First-principles data

1. Nb3V (Cmcm), -3% uniaxial strain along [001], other dimensions held: r2SCAN density of electronic states g(E) within roughly 0.2 eV on either side of the Fermi level 1.396 states/eV per atom, strain-induced change in total energy 13.23 meV atom⁻¹, uniaxial stress (tension positive) -8.228 GPa
2. tetragonal Sr3In2O6 (I4/mmm, tetragonal), +1.5% biaxial strain in the (001) plane: HSE06 computed minimum vertical band gap 2.814 eV
3. AmOI, 2D sheet: PBEsol+U largest atomic spin magnetic moment 6.113 Bohr magnetons
4. orthorhombic PbSnTeSe (Pmm2, orthorhombic): PBEsol computed Eg 0.00 eV
5. hexagonal La3CuZrS7 (P63, hexagonal), +2.4% biaxial strain in the (10-10) plane: HISS computed minimum vertical band gap 3.197 eV, hole conductivity effective mass (directional harmonic mean) 1.162 m_0
6. Au2HgGeS4 (Pmn21): r2SCAN electron effective mass 0.55 m_0
7. monoclinic SiO2 (Cc, monoclinic), +0.75% biaxial strain in the (001) plane: HSE06 atomic volume 15.9 A^3/atom [measured: unstrained SiO2 (Cc): volume = 14.74 Å³/atom (diffraction)]
8. tetragonal Y2Co5P2 (P4/mmm, tetragonal), +1.5% biaxial strain in the (001) plane: HSE06 computed Eg 0.00 eV
9. CuFe3Ni3 (R3m): SevenNet-0 (machine-learned potential) atomic volume 10.9 A^3/atom
10. trigonal Pu2O2S (P-3m1, trigonal), +2.4% uniaxial strain along [0001]: r2SCAN atomic volume 17.9 A^3/atom [measured: unstrained Pu2O2S (P-3m1): volume = 18.13 Å³/atom (diffraction)]
11. L12 TaIr3 (Pm-3m, cubic): rev-vdW-DF2 density of electronic states g(E) within roughly 0.2 eV on either side of the Fermi level 0.366 states/eV per atom, mean carrier speed at the Fermi energy 6.053 10⁵ m/s
12. tetragonal TaVP2O10 (P4mm, tetragonal), at 6 GPa: HSE06 computed minimum vertical band gap 3.196 eV, median energy of optical transitions 9.300 eV
13. tetragonal CuIn3As2S2 (P-4m2, tetragonal): PBEsol Hill shear modulus 24.73 GPa, polycrystalline Young's modulus (Hill) 65.80 GPa, second-order elastic constant C11 110.3 GPa, second-order elastic constant C12 34.41 GPa, second-order elastic constant C13 53.75 GPa, second-order elastic constant C33 79.61 GPa
14. triclinic In5SnBi2AsTe (P1, triclinic): PBEsol formation energy from the elements -0.05 eV/atom
15. tetragonal HfZrN2O (I4mm, tetragonal): MS-B86bl atomic volume 17.6 A^3/atom
16. monoclinic La4Bi3Te (P2/c, monoclinic), -0.5% biaxial strain in the (100) plane: HSE06 computed Eg 0.00 eV
17. monoclinic La3Sn4Ge2 (C2/m, monoclinic): OFR2 density of electronic states g(E) within roughly 0.2 eV on either side of the Fermi level 0.537 states/eV per atom
18. zinc-blende BeS (F-43m), -1% biaxial strain in the (001) plane: PBEsol electron effective mass 0.36 m_0
19. VZrS2Se2 (C2/m): rev-vdW-DF2 magnetic moment 0.17 μB per atom
20. rhombohedral Ca4HgPb2 (R-3m, rhombohedral): r2SCAN formation energy from the elements -0.70 eV/atom
21. tetragonal CaLaRu4Ge4 (P4/mmm, tetragonal): HSE06 density of electronic states g(E) within roughly 0.2 eV on either side of the Fermi level 0.354 states/eV per atom
22. rhombohedral Sc2InS (R-3m, rhombohedral): MACE-MPA-0 (machine-learned potential) K0 76 GPa
23. Mn2FeSn (P4/mmm): PBEsol lowest zone-centre optic mode frequency (negative when imaginary) 154.6 cm-1
24. tetragonal MnAg3 (P4/mmm, tetragonal): AM05 magnetic moment 0.00 μB per atom